Computed values

## Al2CS in I-42d
r2SCANh results
V/N: 15.2 A^3/atom

## CdIn4P4Se in R3m
r2SCAN+rVV10 results
V/N: 26.0 A^3/atom

## LiZnN in F-43m
r2SCAN results
V/N: 9.6 A^3/atom
experimental value: volume = 9.67 Å³/atom (diffraction)

## LiN2 in P6_3/mmc
r2SCAN+rVV10 results
V/N: 9.5 A^3/atom